First-principles data

L12 Pd3Sn; r2SCAN meta-GGA; lattice parameter along the a axis 4.001 Å; vs expt.: a = 3.975 Å
rhombohedral ordered PbSe0.5Te0.5 in R3m, rhombohedral; r2SCAN meta-GGA; lattice parameter along the a axis 4.387 Å; c-axis length 24.08 Å
Al2PSb in Cm, Si substituting for Al (site 6 of 6), 1 in 18; r2SCAN meta-GGA; lattice parameter along the a axis 13.55 Å; lattice constant b 4.119 Å; c-axis length 11.59 Å; average of the 4 shortest interatomic distances from the doping site 2.436 Å; relative change in volume per atom -0.947 %
bcc V, substitutional Co dopant, doped with 3.12% cobalt; r2SCAN meta-GGA; lattice parameter along the a axis 2.972 Å; average of the 8 shortest interatomic distances from the doping site 2.550 Å; relative change in volume per atom -1.030 %
monoclinic Pt6Ni5Si in C2/m, monoclinic, Ag substitutional on Ni (site 3 of 3), sublattice concentration 1/15; r2SCAN meta-GGA; lattice parameter along the a axis 3.895 Å; lattice constant b 11.70 Å; c-axis length 7.051 Å; average of the 12 shortest interatomic distances from the doping site 2.730 Å
tetragonal Nb3Au2 in I4/mmm, tetragonal; r2SCAN meta-GGA; lattice parameter along the a axis 3.402 Å; c-axis length 15.28 Å; vs expt.: a = 3.38, c = 15.18 Å (diffraction)
tetragonal TaMo4 in I4/mmm, tetragonal, Nb substitutional on Mo (8-fold site), sublattice concentration 1/20; r2SCAN meta-GGA; lattice parameter along the a axis 3.178 Å; c-axis length 15.97 Å; average of the 8 shortest interatomic distances from the doping site 2.760 Å; relative change in volume per atom 0.484 %
monoclinic ordered Sn0.125Ge0.75Si0.125 in Pm, monoclinic, Sb substitutional on Sn, sublattice concentration 1/4; r2SCAN meta-GGA; lattice parameter along the a axis 7.103 Å; lattice constant b 4.088 Å; c-axis length 7.045 Å; average of the 4 shortest interatomic distances from the doping site 2.631 Å; relative change in volume per atom 0.893 %
tetragonal Pt4Cu3 in I4/mmm, tetragonal, Ni substitutional on Pt (site 1 of 2), sublattice concentration 1/20; r2SCAN meta-GGA; lattice parameter along the a axis 2.733 Å; c-axis length 25.44 Å; average of the 12 shortest interatomic distances from the doping site 2.676 Å; relative change in volume per atom -0.869 %
monoclinic ordered NbWS2.5Te1.5 in Pm, monoclinic, Ta substitutional on Nb (4-fold site), sublattice concentration 1/4; rVV10; lattice parameter along the a axis 5.946 Å; lattice constant b 3.418 Å; c-axis length 13.22 Å; average of the 4 shortest interatomic distances from the doping site 2.466 Å; relative change in volume per atom -0.030 %
orthorhombic InS, Sc substitutional on In, sublattice concentration 1/16; GGA-PBEsol; lattice parameter along the a axis 4.019 Å; lattice constant b 11.13 Å; c-axis length 3.954 Å; average of the 4 shortest interatomic distances from the doping site 2.562 Å; relative change in volume per atom -4.075 %
monoclinic BaSrPtO3 in C2/m, monoclinic, Se substitutional on O (site 2 of 3), sublattice concentration 1/18; r2SCAN meta-GGA; lattice parameter along the a axis 13.87 Å; lattice constant b 4.024 Å; c-axis length 7.687 Å; average distance from the dopant site to its nearest neighbor 2.389 Å; relative change in volume per atom 4.120 %
trigonal CrFe3Sb4 in P-3m1, trigonal; GGA-PBEsol; lattice parameter along the a axis 3.939 Å; c-axis length 10.25 Å; density 8.514 g/cm3; mean distance to the closest neighbouring atom 2.547 Å; shortest nearest-neighbor distance 2.463 Å
trigonal ordered GaAs0.875Sb0.125 in P3m1, trigonal, Al substitutional on Ga (site 8 of 8), doped with 4.17% aluminum; r2SCAN meta-GGA; lattice parameter along the a axis 4.035 Å; c-axis length 26.64 Å; average of the 4 shortest interatomic distances from the doping site 2.514 Å; relative change in volume per atom -0.044 %
La2AsSb in P63/mmc; r2SCAN meta-GGA; lattice parameter along the a axis 4.485 Å; c-axis length 15.16 Å
monoclinic ordered AgGaS0.5Te1.5 in C2, monoclinic, P substitutional on Te (site 1 of 2), sublattice concentration 1/12; r2SCAN meta-GGA; lattice parameter along the a axis 12.86 Å; lattice constant b 6.297 Å; c-axis length 6.038 Å; average of the 4 shortest interatomic distances from the doping site 2.406 Å; relative change in volume per atom -2.456 %